First-principles data

* CsAg3S2 (P-3m1): r²SCAN volume 31.4 Å³ per atom; vs measured: CsAg3S2 (C2/m): volume = 24.09 Å³/atom (diffraction)
* NiSnSe (P213): r2SCAN+rVV10 volume 18.3 Å³ per atom
* Bi2O5Te (Aem2): r2SCAN+rVV10 volume 16.3 Å³ per atom; vs measured: volume = 16.48 Å³/atom (diffraction)
* LiTiO5As (Cmme): HSE06+D3 volume 11.4 Å³ per atom
* Ir2OsNi2 (C2/m): r²SCAN volume 12.8 Å³ per atom
* ZrSnTe3 (C2/m): HSE volume 34.1 Å³ per atom
* MgCd (P-6m2), no spin: r²SCAN volume 21.4 Å³ per atom; vs measured: MgCd (Pmma): volume = 21.31 Å³/atom (diffraction)
* ThCr2Si2-type Pd2BaAs2: r²SCAN volume 21.3 Å³ per atom
* CaB2O4 (P6/mcc): r²SCAN volume 26.6 Å³ per atom; vs measured: CaB2O4 (Pccn): volume = 10.35 Å³/atom (diffraction)
* CuAgSiTe3 (Cc): r²SCAN volume 28.1 Å³ per atom
* In3Sc3Te4I4 (R3m): r2SCAN+rVV10 volume 35.1 Å³ per atom
* NbTa2N5 (Cmcm): r²SCAN volume 12.8 Å³ per atom
* Zn3Ag (P-4m2): r²SCAN volume 14.8 Å³ per atom
* Hg5Ag2GeS8 (Cm): r2SCAN+rVV10 volume 23.9 Å³ per atom
* SrLaNb2O3N3 (P1): HSE volume 13.3 Å³ per atom
* Cd3Ti7C4 (R-3m): r²SCAN volume 14.2 Å³ per atom
* IrSn3F3 (Im-3): r2SCAN+rVV10 volume 18.5 Å³ per atom
* AlV3Ta2 (P6_3/mmc): GGA-PBEsol volume 14.7 Å³ per atom
* ScMg2KSe2S2 (P-3m1): r²SCAN volume 24.4 Å³ per atom
* ScYLiNaSeS3 (R3m): r²SCAN volume 21.9 Å³ per atom
* CuYSi (P6_3/mmc): r²SCAN volume 18.6 Å³ per atom; vs measured: volume = 18.49 Å³/atom (diffraction)
* Al4Pd (Ccce): r²SCAN volume 17.3 Å³ per atom
* CaOHBr (P6_3mc): r2SCAN+rVV10 volume 17.1 Å³ per atom
* Zr4N3 (P4/mmm): GGA-PBEsol volume 13.5 Å³ per atom